Ta3Al5 (Fmm2, orthorhombic) | r²SCAN | mass density 8.482 g/cm3 | mean NN distance 2.780 Å | cell length a 6.022 Å | b 7.414 Å | c 11.89 Å | mean distance d_avg of the 12 nearest atoms from the Ta site 2.875 Å
P2O2Te (I4/mmm) | r²SCAN | mass density 5.137 g/cm3 | mean NN distance 2.248 Å | cell length a 3.508 Å | c 11.64 Å | mean distance d_avg of the 4 nearest atoms from the P site 2.032 Å
HfNb3CN3 (Pm-3m, cubic) | PBEsol | mass density 9.777 g/cm3 | mean NN distance 2.214 Å | cell length a 4.428 Å | mean distance d_avg of the 6 nearest atoms from the Nb site 2.214 Å
SnSbO2I (I4mm, tetragonal) | HSE06 | mass density 6.342 g/cm3 | mean NN distance 2.472 Å | cell length a 3.868 Å | c 13.98 Å | mean distance d_avg of the 4 nearest atoms from the Sn site 2.300 Å
ZnCd3Te4 (Pmm2, orthorhombic) | r²SCAN | mass density 5.662 g/cm3 | mean NN distance 2.746 Å | cell length a 4.550 Å | b 9.123 Å | c 6.451 Å | mean distance d_avg of the 4 nearest atoms from the Zn site 2.675 Å
Y2Zr2Ir4AlGa (C222, orthorhombic) | r²SCAN | mass density 10.27 g/cm3 | mean NN distance 2.714 Å | cell length a 5.796 Å | b 11.79 Å | c 5.799 Å | mean bond length at the Al site for 8-fold coordination 2.756 Å
Hf2NbRh6Zn3 (Immm) | PBEsol | mass density 11.88 g/cm3 | mean NN distance 2.653 Å | cell length a 4.373 Å | b 6.160 Å | c 13.11 Å | mean bond length at the Hf site for 8-fold coordination 2.689 Å
Cu2Tl2STe3 (C2, monoclinic) | r²SCAN | mass density 6.814 g/cm3 | mean NN distance 2.486 Å | cell length a 13.71 Å | b 6.148 Å | c 6.143 Å | cell angle beta (conventional cell) 116.5 °
yellow-phase rubidium lead triiodide | PBEsol | mass density 5.338 g/cm3 | mean NN distance 3.275 Å | cell length a 10.29 Å | b 4.728 Å | c 17.22 Å | mean bond length at the Rb site for 9-fold coordination 3.849 Å; vs expt.: a = 10.259, b = 4.768, c = 17.358 Å (orthorhombic NH4CdCl3 type (delta), 300 K, Pnma setting, neutron powder diffraction, on the paper's own axes)
Sr2PbO4 (I4/mmm) | r²SCAN | mass density 6.532 g/cm3 | mean NN distance 2.192 Å | cell length a 4.239 Å | c 12.63 Å | mean distance d_avg of the 6 nearest atoms from the Pb site 2.126 Å
SrSnSSe (P4/mmm, tetragonal) | r²SCAN | mass density 4.749 g/cm3 | mean NN distance 3.004 Å | cell length a 4.298 Å | c 6.007 Å | mean distance d_avg of the 6 nearest atoms from the Sn site 3.027 Å
Ag4TeS7 (P1, triclinic) | PBEsol | mass density 5.064 g/cm3 | mean NN distance 2.309 Å | cell length a 6.426 Å | b 6.492 Å | c 7.694 Å | mean shortest distance from S to any other atom 2.213 Å
InCu (P63/mmc, hexagonal) | r²SCAN | mass density 7.957 g/cm3 | mean NN distance 2.578 Å | cell length a 4.193 Å | c 4.889 Å | mean distance d_avg of the 6 nearest atoms from the In site 2.712 Å
MoPt2S6 (C2/m, monoclinic) | r2SCAN+rVV10 | mass density 6.287 g/cm3 | mean NN distance 2.396 Å | cell length a 11.41 Å | b 3.470 Å | c 9.968 Å | cell angle beta (conventional cell) 114.8 °
Ti2Zn3Ga (Pmm2, orthorhombic) | r²SCAN | mass density 6.685 g/cm3 | mean NN distance 2.553 Å | cell length a 2.923 Å | b 4.216 Å | c 7.287 Å | mean distance d_avg of the 14 nearest atoms from the Ti site 2.850 Å
LaMn2AlGaSi (P4mm, tetragonal) | PBEsol | mass density 6.000 g/cm3 | mean NN distance 2.412 Å | cell length a 4.190 Å | c 5.888 Å | mean distance d_avg of the 4 nearest atoms from the Si site 2.174 Å